Benchmark for Ba2B6O9(OH)4 (P21)

### Volume
| source | value | notes |
|---|---|---|
| BLYP | 10.7 Å³/atom | calculated |
| optB88-vdW | 9.94 Å³/atom | calculated |
| LAK | 10.08 Å³/atom | calculated |
| AM05 | 9.97 Å³/atom | calculated |
| PBEsol | 9.77 Å³/atom | calculated |
| BEEF-vdW | 10.44 Å³/atom | calculated |
| PBE | 10.29 Å³/atom | calculated |
| PBE+D3 | 9.97 Å³/atom | calculated |
| LDA | 9.34 Å³/atom | calculated |
| SCAN | 9.86 Å³/atom | calculated |
| PBE0 | 10.01 Å³/atom | calculated |
| vdW-DF3-opt2 | 9.83 Å³/atom | calculated |
| r2SCAN | 9.93 Å³/atom | calculated |
| HSE06 | 10.03 Å³/atom | calculated |
| lab | 9.86 Å³/atom | 296 K, diffraction |